First-principles data

CoNiBe2 (Fm-3m) was studied in r2SCAN meta-GGA, where its E_f equals -0.35 eV per atom. gamma-phosphorus(V) nitride was studied in r2SCAN's bands fitted to HSE06's (with spin-orbit coupling), where its HSE06 band gap of the underlying bands, including spin–orbit coupling equals 4.14 eV. ScHO (#14) was studied in r2SCAN+D4, where its V/N equals 11.0 Å³ per atom. Within r2SCAN+rVV10, AuTiTe₅ (#63) is found to have a magnetic moment of 0.00 μB per atom. MgPdPb (#216) was studied in r2SCAN, from the optical spectrum, where its plasma frequency of the conduction electrons equals 7.05 eV. Within HSE06 hybrid DFT, CsK₄Bi₂ (#166) is found to have a theoretical VBM–CBM gap of 0.23 eV. MgCdSn2O6 (Amm2) was studied in HSE06 hybrid DFT, where its theoretical smallest direct band-gap energy Eg,dir equals 3.13 eV, its ρ equals 6.82 g/cm^3 and its formation energy with respect to competing phases equals 148 meV per atom. K₃CaIrH₆ (#149) was studied in r2SCAN meta-GGA, where its ρ equals 1.89 g/cm^3, its formation energy with respect to competing phases equals 102 meV per atom, its E_coh equals 2.74 eV per atom and its DOS at EF equals 0.20 per eV per atom. Within r2SCAN meta-GGA, LaBeN₂ (#12) is found to have an E_f of -1.12 eV per atom. Within r2SCAN meta-GGA, Na₂PdC₂ (#164) is found to have a ρ of 3.27 g/cm^3, a formation energy with respect to competing phases of 22 meV per atom and an E_coh of 4.33 eV per atom. PtAsS (#198) was studied in r2SCAN meta-GGA, where its V/N equals 17.9 Å³ per atom. Within GGA-PBEsol, HfAl₂ (#65) is found to have a V/N of 17.3 Å³ per atom. SrAlGe (P63/mmc) was studied in GGA-PBEsol, where its theoretical VBM–CBM gap equals 0.00 eV. Experimentally, SrAlGe (P-6m2) has a band gap of 0 eV (a metal, no gap). Within PET-OMAD, anharmonic (SCPH), static frequency at 300 K (on a structure that the potential relaxed and DFT didn't), KNa2AuTe (I4mm) (temperature: 300) is found to have a static frequency of the lowest-lying zone-centre optic mode at 300 K by SCPH with a machine-learning interatomic potential of 49 cm^-1. Pt₆ZnGa₈Ge₃ (#115) was studied in r2SCAN meta-GGA, where its E_f equals -0.54 eV per atom. BaCu₂Sb₄ (#139) was studied in r2SCAN meta-GGA, where its magnetic moment equals 0.00 μB per atom. KHg₂ (#194) was studied in GGA-PBEsol, where its V/N equals 28.6 Å³ per atom. In the lab, KHg2 (Imma) shows a volume of 30.55 Å³/atom (diffraction). PbGeP₂Se₆ (#4) was studied in r2SCAN meta-GGA, where its largest e33 over all crystal orientations equals 0.75 C/m², its maximum e31,f equals 0.52 C/m² and its maximum energy harvesting figure of merit e31,f²/ε equals 1.1 GPa. NaAuSb (#194) was studied in r2SCAN meta-GGA (remark: the magnetic order is undecided), where its maximum magnetic moment on an individual atom equals 0.16 μ_B, its spontaneous magnetization equals 0.07 T, its magnitude of the spin polarization at the Fermi level equals 33 % and its energy by which FM order is favored over the best competing order equals 2 meV per magnetic atom. Sc3Cd3CN (P3m1) was studied in r2SCAN+rVV10, where its theoretical VBM–CBM gap equals 0.00 eV. Within r2SCAN meta-GGA, Pb₂CdF₆ (#71) is found to have an ε(0) of 19.1. dizinc titanate (Zn₂TiO₄) (#74) was studied in HSE06 hybrid DFT, where its theoretical VBM–CBM gap equals 3.27 eV. Measurements on Zn2TiO4 (cubic inverse spinel, Fd-3m) find an optical gap of 3.56 eV (direct Tauc plot, phase assigned within multiphase powder, diffuse reflectance Tauc plot). Within r2SCAN meta-GGA, K₃AsSeS₃ (#161) is found to have a ρ of 2.60 g/cm^3, a formation energy with respect to competing phases of 11 meV per atom and an E_coh of 3.12 eV per atom. lithamide (LiNH₂) (#62) was studied in r2SCAN+D3, where its V/N equals 8.2 Å³ per atom. In the lab, LiNH2 (I-4) shows a volume of 8.13 Å³/atom (diffraction).